Benchmark for EuZn2Ge2 (P4/nmm)

Lattice constant a
- calculated, PBEsol: 4.259 Å
- calculated, PBE: 4.346 Å
- calculated, PBE+U: 4.362 Å
- expt.: 4.309 Å (single crystal, single-crystal X-ray diffraction)

Lattice constant c
- calculated, PBE: 10.61 Å
- calculated, PBE+U: 10.8 Å
- calculated, PBEsol: 10.41 Å
- expt.: 10.793 Å (single crystal, single-crystal X-ray diffraction)